According to GGA-PBEsol, a neutral O interstitial in Sr3Ca2Sb3 [P63/mcm] (32-atom cell) has a mean density of states in a window of roughly ±0.4 eV centred on E_F of 0.255 states/eV per atom.

At the GGA-PBEsol level, the Ir₅Fe₄V₄ (100) surface [#87] (t_film = 14.1 Å) (remark: doubtful) shows a surface energy γ of 3.5 J/m2.

According to MGGAC, the (11-20) surface of CeTi2O6 [P-31m] (5.1 Å film) has an electron affinity (EA) of 5.4 eV.

According to HSE, zinc molybdate [#15] has a computed E_gap of 3.9 eV. In the lab, ZnMoO4 (P2/c) shows an optical gap of 3.17 eV (at an unstated temperature, by optical absorption, on a powder of microcrystals).

According to HSE, the PtLa₂As₂ (101̄0) surface [#194] (t_film = 3.8 Å) has an electron affinity (EA) of 2.5 eV.

According to GGA-PBEsol, the Ti₈Si (100) surface [#139] (t_film = 4.3 Å) has a computed E_gap of 0.0 eV.

At the GGA-PBEsol level, Ag2SnFCl5 [I4mm] shows a computed E_gap of 0.8 eV.

According to GGA-PBEsol, a (001) film of Au6Ag5In (about 12 Å thick ({110} on the underlying tetragonal axes), with Hg for the outermost Au) (remark: doubtful) has a mean density of states in a window of roughly ±0.2 eV centred on E_F of 0.300 states/eV per atom.

According to HSE, RhCeP [#109] has an atomic volume of 19 Å³/atom.

At the N12 level, In8AsP2Sb5 [Cm] shows an E_form of -0.1 eV/atom.

At the r²SCAN level, a Si-for-P substitution (site 1 of 2) in Al₂NP [#8] (1 of 8 replaced) shows a cell parameter a of 11.48 Å, a cell parameter along the b axis of 3.399 Å, a c-axis length of 6.142 Å, a ⟨d_NN⟩ (dopant site, 4-fold coordination) of 2.381 Å and a change in average atomic volume of 0.204 %.

According to LDA, Ga₂CuPSeS [#20] (remark: doubtful: it includes the strain energy of another functional's geometry) has a mixing energy relative to CuGa₂PSe₂ and CuGa₂PS₂ in the I4̄m2 structure of -0.489 meV atom⁻¹.

At the PET-OMat-S (machine-learned potential) level, Pd₃Ni₂Ir₄ [#71] shows an E_form of 0.1 eV/atom.

According to HSE12s, the (001) surface of Y2FeC2 [C2/m] (22.5 Å film) (remark: doubtful) has a work function Φ of 2.3 eV.

At the r2SCAN+D3(BJ) level, Ba₄NaB₃N₆ [#229] shows a computed max. energy gap near E_F of 2.612 eV and a computed HOMO-LUMO gap of 2.612 eV.

According to SCAN, a neutral vacancy on the Ge sublattice in NbScGe [#139] (relative to the pure elements, supercell of 30 atoms) (remark: doubtful: it includes the strain energy of another functional's geometry) has a ΔE_f of 3.4 eV.